We ran LDA on trigonal Mo2W7 [P-3m1] and found that its density of states within about 0.2 eV of the Fermi level is 0.516 states/eV per atom.
We ran WC on trigonal Hf4Ga2CN [P-3m1] (remark: doubtful: the average over energy may be far from the value at the Fermi level itself, and can even change the other way) and found that its density of states within about 0.2 eV of the Fermi level is 0.338 states/eV per atom.
When tetragonal V3Mo5 [P4/mmm] (biaxially strained by -1.5% in the (001) plane, cell otherwise fixed) is calculated with PBEsol, the density of states within about 0.2 eV of the Fermi level is 0.548 states/eV per atom, the energy relative to the unstrained cell is 12.40 meV/atom and the mean in-plane stress, positive in tension is -9.720 GPa.
When tetragonal YRu2Ga2C [P4/mmm] is calculated with rSCAN, the density of states within about 0.2 eV of the Fermi level is 0.477 states/eV per atom.
When BaPd2Si [R-3m] (on the lattice of BaPd2Ga) is calculated with WC, the density of states within about 0.2 eV of the Fermi level is 0.606 states/eV per atom and the mean Fermi velocity is 5.497 10⁵ m/s.
When Sc2S [P63/mmc] (on the lattice of Sc2Se) is calculated with LDA, the density of states within about 0.2 eV of the Fermi level is 1.757 states/eV per atom.
When V6PtGa [Pm-3] is calculated with OFR2 (remark: doubtful), the density of states within about 0.2 eV of the Fermi level is 1.253 states/eV per atom.
We ran PBEsol on tetragonal BaMoN2 [P4/nmm] and found that its density of states within about 0.2 eV of the Fermi level is 0.815 states/eV per atom.
When fcc Cu (ε_[001] = +2%, uniaxial) is calculated with PBEsol, the density of states within about 0.2 eV of the Fermi level is 0.300 states/eV per atom, the mean Fermi velocity is 10.85 10⁵ m/s, the Drude plasma energy (mean over directions) is 9.074 eV, the Drude plasma energy (in the basal plane) is 9.066 eV, the Drude plasma energy (along c) is 9.091 eV and the resistivity times mean free path, ρλ (mean over directions) is 6.524 10⁻¹⁶ Ω m². In experiments on unstrained Cu (Fm-3m), the plasma energy is 9 eV (approximate, Drude plasma energy), the plasma energy is 9.04 eV (unscreened Drude value) and the plasma energy is 8.8 eV (Drude fit to optical data).
When Ta3Ge2Si4 [C222] is calculated with LDA, the density of states within about 0.2 eV of the Fermi level is 0.367 states/eV per atom.
When tetragonal CaLa2GeO [P4/mmm] (using the CaLa2SnO cell parameters) is calculated with r2SCAN+rVV10, the density of states within about 0.2 eV of the Fermi level is 0.850 states/eV per atom.
We ran PBEsol on LiIn5 [P4/mmm] and found that its density of states within about 0.2 eV of the Fermi level is 0.456 states/eV per atom.